According to PBE+D3(BJ), WSnS₄ (P6̄m2) (-1.2% biaxial strain in the (0001) plane) (remark: doubtful: the gap is so narrow that the bands may be crossed or inverted) has a computed E_gap of 0.02 eV.
Experimentally, unstrained RuAsP (phase not stated) has a band gap of 0.8 eV. According to r2SCAN, RuAsP (Pmn2₁) (-1.5% uniaxial strain along [001]) has a computed E_gap of 0.55 eV.
According to HSE06, NaLaSn₂O₆ (Fm3̄m) (at 12 GPa) has a computed E_gap of 4.02 eV.
At the SCAN level, an ultrathin sheet of ordered WS₀.₅Se₁.₅ (+1% uniaxial strain in its plane, at right angles to a shortest lattice vector) shows a computed E_gap of 1.63 eV.
At the rev-vdW-DF2 level, PbGeH₈ (Amm2) (on the lattice of PbSnH8) shows a computed E_gap of 0.00 eV.
In the lab, InN (P63mc) shows a band gap of 0.7 eV (wurtzite, 298 K, approximate). According to HSE06, wurtzite indium nitride (P6₃mc) has a computed E_gap of 0.55 eV.
According to HSE03, KNbO₃ (potassium niobate) (Pm3̄m) (+2.25% shear strain between [001] and [110]) has a computed E_gap of 2.47 eV.
At the PBE level, Zn4GeSi3N8 (P-4) shows a computed E_gap of 3.11 eV.
According to optB88-vdW, AuAlTe₂ (P3̄m1) has a computed E_gap of 0.00 eV.
At the HSE06@PBE level, ZrPtS₄ (P2/c) shows a computed E_gap of 1.59 eV.
According to PBEsol, BaSrZr₂O₆ (Fm3̄m) has a computed E_gap of 3.23 eV.
At the GLLB-SC level, Cu₂CdTiTe₄ (I4̄2m) (-0.5% uniaxial strain along [110]) shows a computed E_gap of 0.87 eV.
At the GW (G0W0 from PBEsol) level, ordered Ge₀.₅Si₀.₅O₂ (Cmmm) (on the lattice of HfSiO4) shows a computed E_gap of 2.37 eV.
According to PBEsol, Sr₂VSnS₆ (P3̄m1) (at 4.5 GPa) has a computed E_gap of 0.00 eV.
At the revPBE level, YScGaN₃ (Imm2) shows a computed E_gap of 0.97 eV.
According to PBE0, inverse perovskite Ba₃PbO (Pm3̄m) has a computed E_gap of 0.00 eV.
At the RPBE level, Ca₂TiSiO₆ (P4/mmm) (+1% uniaxial strain along [110]) shows a computed E_gap of 1.85 eV.
According to HSE06@PBE, ordered Mg₀.₃₇₅Cd₀.₆₂₅Te (Amm2) (Amm2 order with 38% unlike pairs) has a computed E_gap of 1.83 eV.
Experiment gives unstrained BaZrO3 (Pm-3m) a band gap of 5.02 eV (powder, diffuse reflectance). According to optB88-vdW, cubic perovskite barium zirconate (+2% biaxial strain in the (111) plane, other dimensions held) has a computed E_gap of 2.90 eV.
According to optB88-vdW, Sn4Si4C5Ge3 (P3m1) has a computed E_gap of 0.00 eV.
Experiment gives GaP0.25As0.75 (alloy, F-43m) a band gap of 1.72 eV (film, photoluminescence). At the PBE level, ordered GaP₀.₂₅As₀.₇₅ (Amm2) shows a computed E_gap of 0.44 eV.
According to HSE06@PBE, ordered Ga₀.₅Al₀.₅As (P3m1) has a computed E_gap of 1.42 eV.
According to PBE, Co₄Ag₃Al₇ (P3m1) has a computed E_gap of 0.00 eV.
According to PBE, KLiTa₂O₆ (R32) has a computed E_gap of 2.60 eV.